crystal  symmetry  system  method  remark  result  measured
(010)-oriented monoclinic Na2TlAs surface  P2_1/m, #11  4.5 Å thick  DFT-HSE06  -  average nearest-neighbor distance ⟨d_NN⟩ 2.809 Å; film thickness (nucleus to nucleus) 3.068 Å; shortest nearest-neighbor distance 2.788 Å  -
fluorite-type AuIn2  -  lithium atom occupying a gold lattice site, substitution level 1/8  DFT-r2SCAN  -  DOS within ~0.4 eV of E_F 0.310 states/eV per atom  -
(001)-oriented monoclinic CsAuSe2S surface  C2/c, #15  10.6 Å thick  DFT (LDA)  -  ionization potential (IP) 5.1 eV  -
(001)-oriented tetragonal VSn surface  I4/mmm, #139  7.4 Å thick  rSCAN  -  E_vac − E_F 4.5 eV  -
cubic HfZrCr4  F-43m, #216  neutral zirconium-on-hafnium antisite, 24-atom supercell, referenced to the pure elements  r2SCAN-L  -  defect formation energy 0.2 eV  -
(11-20)-oriented hexagonal YSeF surface  P6_3/mmc, #194  9.9 Å thick  HISS  -  calculated band gap 3.6 eV  -
tetragonal CaPtIn5  P4/mmm, #123  cobalt atom occupying a platinum lattice site, substitution level 1/4  DFT-PBEsol  -  substitution energy E_sub 1.4 eV  -
orthorhombic MgCu2SiS4  Pmn2_1, #31  niobium atom occupying a copper lattice site, substitution level 1/8  r2SCAN+rVV10  -  calculated maximum gap around the Fermi energy 0.620 eV; calculated gap between the highest occupied and lowest unoccupied levels 0.620 eV  undoped MgCu2SiS4 (Pmn21): band gap 3.2 eV (powder, UV/Vis/NIR diffuse reflectance)
monoclinic Y3Pd8Au  Cm, #8  copper atom occupying a palladium lattice site (site 4 of 4), substitution level 1/24  DFT-r2SCAN  doubtful: the cells may differ in a second way, such as a distortion that only some of them made, so their differences needn't come from the stated change  substitution energy E_sub 0.2 eV  -
tetragonal Nb3Au2  I4/mmm, #139  tungsten atom occupying a niobium lattice site (next to 2 Au and 12 Nb), with 3.7% tungsten  SG4  -  DOS within ~0.4 eV of E_F 0.644 states/eV per atom  -
orthorhombic InGaS2Se  Cmc2_1, #36  -  HSEsol  -  calculated smallest direct gap 2.557 eV  -
(110)-oriented tetragonal RbScO2 surface  I-42d, #122  8.4 Å thick  DFT-HSE06  -  calculated band gap 3.9 eV  -
tetragonal La8IrPt5  I-4, #82  neutral iridium-on-platinum antisite (site 2 of 2), 28 atoms/cell  HISS  -  DOS within ~0.4 eV of E_F 0.637 states/eV per atom  -
La3LuCr4C2Si4  Amm2  -  DFT-r2SCAN  -  E_f -0.4 eV/atom  -
cubic V6IrNi  Pm-3, #200  manganese atom occupying an iridium lattice site, substitution level 1/4  DFT-r2SCAN  -  DOS within ~0.4 eV of E_F 0.915 states/eV per atom  -
trigonal SbTeCl  P3m1, #156  nanosheet, 1 monolayer  HSE06+D3(BJ)  doubtful  electron affinity 5.0 eV  -
trigonal TiMnCrO6  P312, #149  -  DFT-r2SCAN  not the ground state  ρ 4.822 g/cc; average nearest-neighbor distance ⟨d_NN⟩ 1.899 Å; cell parameter a 4.811 Å; lattice parameter c 4.309 Å; average distance d_avg from Mn to the 6 nearest atoms 1.887 Å; average distance d_avg from Cr to the 6 nearest atoms 1.905 Å  -
(110)-oriented cubic Cs2KNiF6 surface  Fm-3m, #225  9.4 Å thick  DFT-r2SCAN  doubtful: the reference from which the result counts may be unsound  surface energy γ 0.2 J m-2  -
(100)-oriented monoclinic Sr2ZnPAs surface  P2_1/m, #11  7.0 Å thick  r2SCAN+rVV10  -  electron affinity 2.5 eV  -
cubic MgAgBi  F-43m, #216  -  DFT-HSE06  -  calculated band gap 0.0 eV  -
rhombohedral Ge4C  R-3m, #166  -  vdW-DF2  doubtful: it includes the strain energy of another functional's geometry  E_f 0.6 eV/atom  -
(010)-oriented monoclinic CsRb2LaF6 surface  C2/m, #12  14.0 Å thick  DFT-HSE06  -  surface energy γ 0.2 J m-2  -
monoclinic Sr3Ga2GeSi  C2, #5  arsenic atom occupying a germanium lattice site, substitution level 1/5  r2SCAN+D3(BJ)  -  DOS within ~0.4 eV of E_F 0.295 states/eV per atom  -
(100)-oriented monoclinic ScHf2Zn9 surface  C2/m, #12  4.2 Å thick  DFT-r2SCAN  -  average nearest-neighbor distance ⟨d_NN⟩ 2.548 Å; film thickness (nucleus to nucleus) 2.797 Å; shortest nearest-neighbor distance 2.404 Å  -
monoclinic Sr2PdNiAs4  Pm, #6  silver atom occupying a palladium lattice site, substitution level 1/4  DFT-HSE06  -  substitution energy E_sub 1.5 eV  -
(110)-oriented monoclinic FePdNi4 surface  C2/m, #12  12.8 Å thick  CHGNet 0.3.0 (machine-learned potential)  -  surface energy γ 1.6 J m-2  -
CaF2  Pnma  Ba substituting for Ca, 25% Ba  GW (G0W0 from r2SCAN)  -  calculated maximum gap around the Fermi energy 10.53 eV; calculated gap between the highest occupied and lowest unoccupied levels 10.53 eV  undoped CaF2 (Fm-3m): band gap 11.8 eV
In3Ga3SSe5  -  Pb substituting for Ga (next to 1 In, 2 S and 1 Se) in a sheet, 1 in 9  DFT (LDA)  -  E_vac − E_F 5.1 eV  -
monoclinic La2Pd6Ga  C2/m, #12  -  DFT-r2SCAN  -  DOS within ~0.4 eV of E_F 0.375 states/eV per atom  -
ThSi2  P6/mmm  (11-20) surface, 12.3 Å film  r2SCAN+SOC  -  surface energy γ 1.0 J m-2  -
Zr2Ge  -  slab model of the (100) surface, approximately 8 Å thick  DFT-r2SCAN  -  DOS within ~0.2 eV of E_F 1.145 states/eV per atom  -
monoclinic SrCaNi4F12  C2/m, #12  -  DFT-r2SCAN  -  E_f -2.9 eV/atom  -